RbSnI3 (space group Pm-3m) / hybrid DFT (HSE06) / calculated minimum direct band gap 0.46 eV
tetragonal silver metaperiodate (space group I4_1/a) / r2SCAN+rVV10 / ρ_calc 5.99 g/cm3 / energy above the lowest-energy combination of other phases 141 meV atom⁻¹ / cohesive energy per atom 2.85 eV atom⁻¹; vs measured: density = 5.57 g/cm³
rhombohedral calcium titanium oxide (space group R-3c) / DFT (r2SCAN) / formation enthalpy -3.45 eV atom⁻¹; vs measured: CaTiO3 (Pnma): formation enthalpy = -1660.6 kJ/mol (298 K)
trigonal V2Mn3Fe4Al3 (space group P-3m1) / DFT (r2SCAN) / atomic volume 11.7 Å³ per atom
monoclinic Ga2Al4O9 (space group C2/m) / DFT (r2SCAN) / formation enthalpy -2.89 eV atom⁻¹
WO2Cl2 (space group Cc) / r2SCAN+rVV10 / ρ_calc 4.62 g/cm3 / energy above the lowest-energy combination of other phases -18 meV atom⁻¹ / cohesive energy per atom 5.16 eV atom⁻¹; vs measured: WO2Cl2 (phase not stated): density = 4.67 g/cm³
cubic ScRu2In (space group Fm-3m) / DFT (r2SCAN) / largest atomic magnetic moment 0.19 μB / volume magnetization μ0M 0.07 T / abs(P(EF)) 19 % / lowest energy among non-FM spin configurations, referenced to FM 1 meV per magnetic atom
tetragonal InPS4 (space group I-4) / r2SCAN+rVV10 / atomic volume 24.1 Å³ per atom; vs measured: volume = 23.87 Å³/atom (diffraction)
monoclinic La2CuTcO6 (space group P2_1/c) / DFT (r2SCAN) / formation enthalpy -2.57 eV atom⁻¹
stetindite (cerium(IV) silicate) / DFT (r2SCAN) / shear elastic modulus 62 GPa / elastic modulus (E) 165 GPa
rhombohedral Mn5FeO8 (space group R-3) / DFT (r2SCAN) / ρ_calc 4.98 g/cm3 / energy above the lowest-energy combination of other phases 21 meV atom⁻¹ / cohesive energy per atom 5.10 eV atom⁻¹
rhombohedral K4CdAs2 (space group R-3m) / DFT (PBE) / ρ_calc 2.51 g/cm3 / energy above the lowest-energy combination of other phases -60 meV atom⁻¹ / cohesive energy per atom 1.89 eV atom⁻¹